Calculated properties

Ba2SnGeO6 in P4/mmm, +2.4% biaxial strain in the (001) plane by optB86b-vdW => density of states N(E) averaged over approximately E_F ± 0.2 eV 0.177 states/eV per atom
CrTeBr in C2/m by r2SCAN+rVV10 => a-axis lattice constant 14.25 Å, b 3.777 Å, unit-cell edge length c 6.702 Å, theoretical density 5.375 g/cm³, ⟨d_NN⟩ 2.644 Å, angle between the a and c axes of the conventional cell 117.3 degrees
ferroelectric LiTaO3 by RPA@r2SCAN (remark: doubtful: it includes the strain energy of another functional's geometry) => ΔE_f -2.90 eV/atom; vs experiment: formation enthalpy -1416 kJ/mol, or -2.935 eV/atom (rhombohedral, powder, 298 K, oxide melt solution calorimetry with thermochemical cycle)
Pb4Cd2O4BrCl3 in P1, biaxial ε_∥ = -0.75%, (010) plane by rVV10 => cell volume per atom 22.4 Å³/atom
Cs2HgF6 in Fm-3m by PET-MAD-S 1.6 (machine-learned potential) => ΔE_f -2.00 eV/atom
Pd3Ir in P6_3/mmc, cell parameters taken from Pd3Co by r2SCAN => calculated band gap E_g 0.00 eV
LaAg2InO2Se2 in P4mm by PBE0 => calculated E_g^dir 0.750 eV
Ca2MgMoO6 in C2/m by r2SCAN => median photon energy hν for optical transitions 7.564 eV
Mn3Pd5 in P2/m by r2SCAN => cell volume per atom 14.9 Å³/atom
C2Cl4N3P in Cmcm, at p = 4 GPa by rVV10 => frequency of the lowest Γ-point optical mode (negative values denote imaginary frequencies) 45.66 1/cm
Pt2Cu4Al in R3m by r2SCAN => density of states N(E) averaged over approximately E_F ± 0.2 eV 0.369 states/eV per atom
Cd2GaBiO6 in R3 by WC => cell volume per atom 12.3 Å³/atom
CeNF in R-3m, on the lattice of ThNF by HSE06 => calculated band gap E_g 2.15 eV
Zr2Au4Ga3 in C2/m by r2SCAN => ΔE_f -0.44 eV/atom
FeCo10Ni in Pmm2 by PET-OMat-S (machine-learned potential) (remark: without LO-TO splitting) => highest optical phonon frequency at Γ 284 1/cm
Fe2N in Pbcn by PBEsol => density of states N(E) averaged over approximately E_F ± 0.4 eV 1.022 states/eV per atom, spin polarisation of the electronic states near the Fermi level -47.23 %, highest spin magnetic moment among all atomic sites 1.398 Bohr magnetons, relative energy E_rel (reference: P-31m structure) -2.26 meV atom⁻¹; vs experiment: ordered moment 0.06 μB (for Fe, average moment per Fe)
Tl2MnSnTe4 in I-42m by HSE06 => highest spin magnetic moment among all atomic sites 4.482 Bohr magnetons
InLaPd2 in R-3m by r2SCAN-L => 589 nm reflectivity 45.32 %, refractive index n (λ = 589 nm) 2.018, k at 589 nm 2.378, refractive index n (λ = 193 nm) 1.398, k at 193 nm 1.676
Ti2CoPt2CuAl2 in P-4m2 by r2SCAN (remark: not the ground state) => ΔE_f -0.84 eV/atom
HfTi2Te6 in P-31m, biaxial ε_∥ = +2.4%, (0001) plane by optB88-vdW (remark: doubtful: the average over energy may be far from the value at the Fermi level itself, and can even change the other way) => density of states N(E) averaged over approximately E_F ± 0.2 eV 0.504 states/eV per atom
CoPd2 in Immm, biaxial ε_∥ = +2.25%, (001) plane by LDA => density of states N(E) averaged over approximately E_F ± 0.2 eV 0.957 states/eV per atom, average Fermi velocity 3.314 10⁵ m/s, spin polarisation of the electronic states near the Fermi level -69.14 %, highest spin magnetic moment among all atomic sites 1.960 Bohr magnetons, magnetocrystalline anisotropy energy (MAE, easy axis positive) 0.063 meV atom⁻¹, magnetocrystalline anisotropy energy density (positive for an easy axis) 0.761 MJ/m³
C8H2Cl4O4 in C2/m, at p = 6 GPa by LDA => calculated E_g^dir 3.080 eV
CoPtAgCu in Pmm2, cell parameters taken from CoNiAgCu by HSE12s => magnetization M 0.70 μB/atom
L12 PuAl3, biaxial ε_∥ = +4.5%, (001) plane by HSE03 (remark: doubtful: the cells may be in different spin or electronic states, so their differences needn't come from the stated change) => density of states N(E) averaged over approximately E_F ± 0.4 eV 0.365 states/eV per atom